ordered Mg0.2Cd0.4Hg0.4Se (I-4m2), +0.8% (001) biaxial strain / r²SCAN / average volume per atom: 28.8 A^3/atom
Sr3PbSn2O9 (P-3m1) / r²SCAN / average volume per atom: 14.0 A^3/atom
ZrBa2GeO6 (I4/mmm) / MACE-MPA-0 (machine-learned potential) / average volume per atom: 13.7 A^3/atom
Pb5SnSe4Te2 (Pm) / PBEsol / average volume per atom: 29.8 A^3/atom
AlMnRuZr (F-43m), uniaxially strained by -0.8% along [001] / LDA / average volume per atom: 14.3 A^3/atom
fcc platinum / EAM (force field) / average volume per atom: 15.1 A^3/atom [measured: volume = 15.09 Å³/atom (diffraction)]
Sn2NbSe2Te4 (P3m1) / rVV10 / average volume per atom: 28.9 A^3/atom
AlRhZr (P-62m) / OFR2 / average volume per atom: 16.9 A^3/atom
ilmenite-type zinc metasilicate, uniaxially strained by +1.2% along [0001] / HSE06 / average volume per atom: 9.1 A^3/atom [measured: unstrained ZnSiO3 (C2/c): volume = 11.05 Å³/atom (diffraction)]
TiPt3S8 (P-3m1) / r²SCAN+D3(BJ) / average volume per atom: 18.9 A^3/atom
ScCuBe2Te4 (Aem2) / SevenNet-0+D3(BJ) (machine-learned potential) / average volume per atom: 25.5 A^3/atom
ordered Ga0.5In0.5As (Pmc21) / PBEsol / average volume per atom: 25.4 A^3/atom
Mn3Ta5 (P4/mmm), uniaxially strained by +2.25% along [001] / PBEsol / average volume per atom: 15.1 A^3/atom
CsCl-type InRh (Pm-3m), uniaxially strained by +1% along [111] / SevenNet-l3i5 (machine-learned potential) / average volume per atom: 17.1 A^3/atom [measured: unstrained InRh (Pm-3m): volume = 16.32 Å³/atom (diffraction)]
NiRh5Ir4 (P4/mmm), uniaxially strained by -1% along [001] / r²SCAN / average volume per atom: 13.6 A^3/atom
CoIr9Ru2 (P4/mmm), -2.4% (001) biaxial strain / PBEsol / average volume per atom: 13.3 A^3/atom
Zn7Se6Te (R3m) / PBEsol / average volume per atom: 23.2 A^3/atom
SnHf2Te6 (C2/m) / HSE06+D3(BJ) / average volume per atom: 29.7 A^3/atom
PdLaAs (P-6m2) / HSE06 / average volume per atom: 22.3 A^3/atom
CuAg2BaF8 (I-4), at 10 gigapascals / MACE-MPA-0 (machine-learned potential) / average volume per atom: 13.0 A^3/atom
CaCrF6 (R-3m) / MACE-MPA-0 (machine-learned potential) / average volume per atom: 12.6 A^3/atom [measured: CaCrF6 (R-3): volume = 14.54 Å³/atom (diffraction)]
OsRu3Te4Se4 (C2/m), uniaxially strained by +1.5% along [100] / PBEsol / average volume per atom: 20.7 A^3/atom
NiUP2 (P4/nmm) / PET-OMat-S (machine-learned potential) / average volume per atom: 15.8 A^3/atom
zinc fluorozirconate (P-31c) / OFR2 / average volume per atom: 13.5 A^3/atom
ordered Ba0.5Ca0.5Mg2As2 (Cmmm) / SCAN / average volume per atom: 24.4 A^3/atom
rubidium ferrate(VI) (Cmcm), FM / PBEsol / average volume per atom: 19.5 A^3/atom
Co5RhMo2 (Amm2) / PET-OMat-S (machine-learned potential) / average volume per atom: 12.0 A^3/atom
Ru3NiAl4 (Cmmm), +0.8% uniaxial strain along [001] / MACE-MPA-0 (machine-learned potential) / average volume per atom: 13.4 A^3/atom
Ti3STe5 (P3m1), +3% (0001) biaxial strain / rev-vdW-DF2 / average volume per atom: 26.2 A^3/atom
simple cubic barium bismuth oxide, at 2 gigapascals / OFR2 / average volume per atom: 16.3 A^3/atom [measured: BaBiO3 (C2/m) at ambient pressure: volume = 16.42 Å³/atom (diffraction)]
Sn3MgPb2S6 (C2/m) / PBEsol / average volume per atom: 23.7 A^3/atom
BaGe (P-1) / PBEsol / average volume per atom: 29.6 A^3/atom [measured: BaGe (Cmcm): volume = 32.45 Å³/atom (diffraction)]